Simulation summary

1. Co1 Mn1 P1 [#189]: PBEsol largest spin moment on one atom 2.606 μB
2. NiWO4 [P2/c], (001) surface, 9.9 Å film: PBE largest spin moment on one atom 1.556 μB
3. O2 Si1 [#182], substitutional silver on the silicon site, substituted fraction x = 1/12: LDA (remark: doubtful: the cell's symmetry or starting geometry may have kept it from a lower structure) largest spin moment on one atom 0.760 μB
4. crednerite CuMnO2: HSE06 (remark: not the ground state) largest spin moment on one atom 3.347 μB; vs measured: ordered moment = 3.03 μB (for Mn, roughly, at 4 K, by neutron diffraction, on a powder)